| Formula | Space group | System | Method | Average volume per atom [Å³ per atom] | experiment |
|---|---|---|---|---|---|
| W3Zr2Si4 | #12 | - | r2SCAN meta-GGA | 15.8 | - |
| alpha-tin | - | - | PBE+SOC | 37.4 | volume = 34.19 Å³/atom (diffraction) |
| InGa6AlN8 | #6 | (010) biaxial strain, ε = +1% | r2SCAN meta-GGA | 11.9 | - |
| Ti3Nb2N5 | #71 | (001) biaxial strain, ε = -1% | PET-MAD-S 1.6 (machine-learned potential) | 9.9 | - |
| In2B2N3As | #8 | at a pressure of 7.5 GPa | DFT (PBE) | 12.3 | - |
| matlockite PbFCl | - | at a pressure of 2 GPa | PET-OMAD-S (machine-learned potential) | 19.2 | PbFCl (P4/nmm) at ambient pressure: volume = 20.32 Å³/atom (diffraction) |
| SrHfAu8Sb4 | #12 | - | DFT (PBE) | 22.5 | - |
| Cd4Zn3SeTe6 | #160 | - | PET-MAD-S 1.6 (machine-learned potential) | 31.4 | - |
| Au3AsSe3 | #161 | - | SCAN | 23.8 | - |
| vacancy-ordered double perovskite cesium tellurium chloride | - | - | PET-OMAD-S (machine-learned potential) | 31.6 | volume = 31.69 Å³/atom (diffraction) |
| hP12-tungsten diboride | - | - | DFT (PBEsol) | 9.1 | volume = 8.91 Å³/atom (diffraction) |
| TiVO4 | #65 | (100) biaxial strain, ε = -0.75% | DFT (PBE) | 10.3 | - |
| chalcopyrite copper aluminum diselenide | - | - | PET-OMAD-S (machine-learned potential) | 21.3 | volume = 21.54 Å³/atom (diffraction) |
| CaCl2-type platinum dioxide | - | (001) biaxial strain, ε = +2.4% | r2SCAN meta-GGA | 11.1 | - |
| TaSi2C3 | P3m1 | +0.5% biaxial strain in the (0001) plane | PET-OMat-S (machine-learned potential) | 11.8 | - |
| Cd3CoSe2S2 | Amm2 | spins alternating (100) planes | DFT (PBE) | 25.6 | - |
| CaV2As2 | #164 | - | SevenNet-0 (machine-learned potential) | 19.4 | - |
| Nd2Ni5B4 | #12 | - | DFT (PBE) | 12.5 | volume = 12.45 Å³/atom (diffraction) |
| antiperovskite rubidium auride oxide | #221 | - | SevenNet-0 (machine-learned potential) | 35.2 | volume = 33.29 Å³/atom (diffraction) |
| chromium niobate (CrNbO4) | #119 | (001) biaxial strain, ε = +2% | r2SCAN meta-GGA | 12.2 | - |
| CoIn3 | #136 | - | DFT (PBEsol) | 20.0 | volume = 20.68 Å³/atom (diffraction) |
| CoNi3Si4 | #6 | - | DFT (PBEsol) | 11.7 | - |
| Sb2Se | I41/amd | - | DFT (PBEsol) | 28.0 | - |
| Ba8NBi4F | #12 | +1% uniaxial deformation along [001] | AM05 | 38.0 | - |